| crystal | symmetry | method | result | expt. |
|---|---|---|---|---|
| BaTe4O9 | C2/c | RPBE | unit-cell parameter a 21.054 Å; b-axis lattice constant 4.751 Å; lattice parameter c 23.898 Å; β angle 112.28 ° | - |
| P-phase NaNbO3 | - | HSE06 hybrid DFT | volume per atom 12 A^3/atom | volume 11.88 Å³/atom (diffraction) |
| Dy2O3 | Ia-3 | AM05 | volume per atom 15 A^3/atom | volume 15.01 Å³/atom (diffraction) |
| calcite-type VBO3 | R-3c | B3LYP | computed band gap Eg 2.9 eV | - |
| rock-salt CaSe | Fm-3m | vdW-DF3-opt2 | unit-cell parameter a 5.887 Å | a = 5.92 Å (cF8) |
| Ca4LaO(BO3)3 | Cm | r2SCAN meta-GGA | C33 160 GPa; C44 33.3 GPa; C66 49.0 GPa | - |
| Na2Be4(B2O5)(BO3)2 | P1 | vdW-DF2 | E_form -2.8 eV per atom | - |
| zinc blende BP | F-43m | r2SCAN+rVV10 | sound velocity, longitudinal 11.6 km s⁻¹; transverse acoustic velocity 7.64 km s⁻¹; Debye temperature 1096 K | Debye temperature 985 K |
| L12-ordered Mn3Ir | - | MS2 | volume per atom 12 A^3/atom | - |
| B2 TmCd | - | PBE+D3 | bulk elastic modulus 67 GPa | - |
| Ba2BiInS5 | Cmc21 | r2SCAN meta-GGA | volume per atom 28 A^3/atom | volume 27.36 Å³/atom (293 K, diffraction) |
| V5Ge3 | I4/mcm | RPBE | spin magnetic moment μS on the vanadium atom 0.00 Bohr magnetons | - |